DFT results

WPtCu (space group No. 107) was studied in AM05, where its volume per atom equals 14 Å^3/atom.

Within DFT (r2SCAN), BaCa2Cu2Si2 (space group R-3m) is found to have a volume per atom of 27 Å^3/atom.

C8H10N14O4 (space group No. 2) (under biaxial strain of -1% in the (001) plane) was studied in r2SCAN+D3(BJ), where its volume per atom equals 10 Å^3/atom. Experimentally, unstrained C8H10N14O4 (P-1) has a volume of 9.96 Å³/atom (150 K, diffraction).

ZnSnN2 (space group No. 160) was studied in DFT (PBEsol), where its volume per atom equals 14 Å^3/atom.

InGa7Se7S (space group No. 156) (at 6 GPa) was studied in r2SCAN+D3(BJ), where its volume per atom equals 22 Å^3/atom.

Within rigid-ion Morse (force field), tetragonal SrZrO3 (at 12 GPa) is found to have a volume per atom of 13 Å^3/atom. In experiments on SrZrO3 (Pnma) at ambient pressure, the volume is 13.79 Å³/atom (diffraction).

Fe9O10 (space group No. 2) was studied in DFT (r2SCAN) (remark: not the ground state), where its volume per atom equals 10 Å^3/atom.

Within r2SCAN+D3(BJ), WSeS (space group No. 12) (C2/m ordering, 65% unlike pairs) is found to have a volume per atom of 19 Å^3/atom.

Within hybrid DFT (HSE06), Cu2InGaSe4 (space group No. 82) is found to have a volume per atom of 26 Å^3/atom.

Cu2HgSnSTe3 (space group No. 8) (uniaxially strained by +2% along [010]) was studied in DFT (r2SCAN), where its volume per atom equals 28 Å^3/atom.

ZrSSe (space group No. 31) was studied in HSE06+D3(BJ), where its volume per atom equals 23 Å^3/atom.

Within GFN1-xTB (tight binding), ordered Sn0.125Ge0.8125Si0.0625 (space group No. 156) is found to have a volume per atom of 25 Å^3/atom.

Within MS-B86bl, fcc Fe (space group Fm-3m) is found to have a volume per atom of 12 Å^3/atom. When it is measured, the volume is 11.58 Å³/atom (diffraction).

Within CHGNet 0.3.0 (machine-learned potential), W3GaC2 (space group P63/mmc) (at 8 GPa) is found to have a volume per atom of 12 Å^3/atom.

Within hybrid DFT (HSE06), Ti3Pd5 (space group No. 123) is found to have a volume per atom of 15 Å^3/atom.

In2Hf2O7 (space group No. 12) was studied in DFT (PBEsol), where its volume per atom equals 15 Å^3/atom.